With LDA, we obtain for C15 ZrZn2 [Fd-3m] a volume of 15.3 Å³ per atom. In the lab, it shows a volume of 16.86 Å³/atom (diffraction).
With PBE+D3(BJ), we obtain for Sn<sub>2</sub>PtSe<sub>6</sub> [P-3m1] (at 6 GPa) an a-axis length of 3.777 Å, a unit-cell edge length c of 15.38 Å, a density ρ of 7.922 g cm⁻³, a ⟨d<sub>NN</sub>⟩ of 2.632 Å, a smallest first-neighbour distance of selenium of 2.510 Å and a largest Se–ligand distance in the first coordination shell of 2.693 Å.
Calculations on cobalt monogermanide [Pm-3m] with PBEsol yield a density ρ of 9.080 g cm⁻³, a ⟨d<sub>NN</sub>⟩ of 2.500 Å, an a-axis length of 2.887 Å and a minimum nearest-neighbour distance for Co of 2.500 Å. As measured, CoGe (Ni3Sn4 type, C2/m) has a density of 8.24 g/cm³ (pycnometric).
With LAK, we obtain for CaCu5-type GdCo<sub>5</sub> (uniaxial [0001] strain of -1.5%) an electronic DOS in a window of about ±0.2 eV centered on the Fermi energy of 1.165 states/eV per atom, a spin polarisation of the electronic states near the Fermi level of -68.77 % and a largest single-site spin moment (m<sub>max</sub>) of 6.524 μB.
Calculations on NaAlSi [P4/nmm] with r2SCAN (remark: without LO-TO splitting) yield a top zone-centre optical mode of 414 cm^-1.
Calculations on ordered Cd<sub>0.5</sub>Zn<sub>0.5</sub>O [R-3m] with PBE yield a volume of 11.9 Å³ per atom.
Calculations on TaNbBi2 [Pc] with SCAN (remark: doubtful: it includes the strain energy of another functional's geometry) yield an enthalpy of formation of 0.41 eV atom⁻¹.
With EAM (force field), we obtain for Fe<sub>2</sub>PtPd [I4/mmm] a volume of 13.0 Å³ per atom.
Calculations on K<sub>14</sub>Ni<sub>2</sub>O<sub>9</sub> [P1] with PBE+U yield an a-axis length of 7.499 Å, a lattice constant b of 7.507 Å and a unit-cell edge length c of 10.69 Å.
With MACE-MPA-0 (machine-learned potential), we obtain for RhCo<sub>3</sub> [Pmm2] a lowest optical-branch frequency at the BZ center (negative for an imaginary mode) of 115.2 cm^-1.
With PBE, we obtain for anatase-type SnO2 [I41/amd] (-1.5% biaxial strain in the (100) plane) (remark: doubtful) a direction-averaged hole mass m<sub>h</sub> (harmonic mean) of 3.036 m0.
With PET-OMat-S (machine-learned potential), we obtain for TiTa<sub>2</sub>NbO<sub>8</sub> [Imm2] a VRH shear modulus G of 92.45 GPa and a Hill Young's modulus E<sub>H</sub> of 243.3 GPa.
With PBEsol, we obtain for InGaAlP<sub>3</sub> [P3m1] a CBM effective mass of 0.13 m0.
Calculations on lithium niobite [P3m1] (at 6 GPa) with rev-vdW-DF2 yield an electronic DOS in a window of about ±0.4 eV centered on the Fermi energy of 0.268 states/eV per atom.
Calculations on orthorhombic dinickel germanide ((100)-plane biaxial strain: -1%) with PBEsol+SOC yield a computed band gap E<sub>g</sub> of 0.00 eV.
With PBE, we obtain for Ta<sub>3</sub>Ge<sub>2</sub>Si<sub>4</sub> [C2] (uniaxial [100] strain of -1%) an electronic DOS in a window of about ±0.2 eV centered on the Fermi energy of 0.384 states/eV per atom, a strain energy per atom of 1.527 meV per atom and an axial stress under uniaxial loading (tensile positive) of -3.191 GPa.
Calculations on lithium tetrachloroaluminate [P-42c] with PBEsol (remark: without LO-TO splitting) yield a top zone-centre optical mode of 506 cm^-1. Experimentally, LiAlCl4 (orthorhombic oP12, defect wurtz-stannite type, Pmn21) has a highest zone-centre phonon of 523 cm⁻¹ (powder, FT-Raman).
Calculations on Sc<sub>2</sub>Ga<sub>2</sub>YN<sub>5</sub> [I-4m2] with SevenNet-l3i5 (machine-learned potential) yield a VRH shear modulus G of 51.45 GPa, a Hill Young's modulus E<sub>H</sub> of 138.3 GPa, a second-order elastic constant C<sub>11</sub> of 240.8 GPa, a second-order elastic constant C<sub>12</sub> of 72.73 GPa, a second-order elastic constant C<sub>13</sub> of 126.7 GPa and a second-order elastic constant C<sub>33</sub> of 197.0 GPa.
Calculations on Mo6PtAl [Pm-3] (-1.5% uniaxial strain along [110]) with PBE yield an electronic DOS in a window of about ±0.2 eV centered on the Fermi energy of 0.534 states/eV per atom.
Calculations on TiAgGa2 [Fm-3m] with SCAN yield a net magnetic moment μ of 0.34 μB/atom.
Calculations on CdS [P63/mmc] (-1% uniaxial strain along [11-20]) with PBEsol yield a strain energy per atom of 0.471 meV per atom and an axial stress under uniaxial loading (tensile positive) of -0.670 GPa.
With r2SCAN, we obtain for cubic cadmium telluride ((001)-plane biaxial strain: -1.5%) a computed band gap E<sub>g</sub> of 1.15 eV. In the lab, unstrained CdTe (F-43m) shows a band gap of 1.49 eV (300 K).
Calculations on ordered MoVS<sub>2.5</sub>Se<sub>1.5</sub> [P3m1] (uniaxial [1-100] strain of -0.8%) with PBE+D3(BJ) yield an electronic DOS in a window of about ±0.4 eV centered on the Fermi energy of 0.278 states/eV per atom, a spin polarisation of the electronic states near the Fermi level of -16.92 %, a largest single-site spin moment (m<sub>max</sub>) of 0.761 μB, a strain energy per atom of 0.672 meV per atom and an axial stress under uniaxial loading (tensile positive) of -1.438 GPa.
Calculations on HFeO2 [P-1] (at 6 GPa) with PBEsol+U yield a computed band gap E<sub>g</sub> of 2.03 eV.